With DFT (PBE), we obtain for 2H-CuScO2 (P63/mmc) a V/N of 13 Å^3/atom. Measurements on it find a volume of 12.78 Å³/atom (200 K, diffraction). With DFT (PBE), we obtain for tetragonal perovskite PbTiO3 (uniaxial strain ε = -0.75% along [110]) a V/N of 14 Å^3/atom. Experiment gives unstrained PbTiO3 (P4mm) a volume of 12.62 Å³/atom (298 K, diffraction).